CuInCr4S8 [F-43m, cubic] | r2SCAN meta-GGA | magnetic moment per atom: 0.00 μB/atom
SbO2 [Pna21, orthorhombic], (0 0 1) surface | r2SCAN meta-GGA (remark: may be polar) | surface energy γ: 1.27 J m⁻²
C15 TiFe2 | r2SCAN meta-GGA | V/N: 13.3 Å³/atom; vs measured: TiFe2 (P63/mmc): volume 12.89 Å³/atom (diffraction)
TaReSe3 [Pm, monoclinic], spin-unpolarized | r2SCAN+rVV10 | V/N: 19.4 Å³/atom
NiIn2O4 [Imma, orthorhombic] | r2SCAN+U | density: 6.71 g/cm³ | decomposition energy ΔE_d (compound minus competing phases): 47 meV per atom
CrV2CN2 [P3m1, trigonal] | r2SCAN meta-GGA | incompressibility: 355 GPa
MoNiIrSi2 [P21/m] | r2SCAN meta-GGA (remark: the magnetic order is undecided) | largest atom-resolved magnetic moment: 0.17 Bohr magnetons | magnetisation μ_0M: 0.00 T | magnitude of the spin polarisation P at the Fermi energy: 0.00 % | ferromagnetic stabilization energy relative to the lowest competing magnetic order: -1 meV per magnetic atom
AuNbSbTe4 [Cmc21, orthorhombic] | r2SCAN+rVV10 | magnetic moment per atom: 0.00 μB/atom
ZnSb2O6 [P42/mnm, tetragonal] | HSE06 hybrid DFT | calculated band gap: 2.77 eV; vs measured: band gap 3.31 eV (single crystal, 295 K, UV-vis absorption edge)
MgZn2BeTe4 [I-4, tetragonal] | r2SCAN meta-GGA | V/N: 28.2 Å³/atom
BaCoPtO4 [P4/mbm] | r2SCAN+U | density: 6.33 g/cm³ | decomposition energy ΔE_d (compound minus competing phases): 272 meV per atom | electronic DOS g(E_F): 0.22 per eV per atom
TiSnO2 [P21, monoclinic] | r2SCAN+U+rVV10 (remark: without spin-orbit coupling) | calculated band gap: 0.07 eV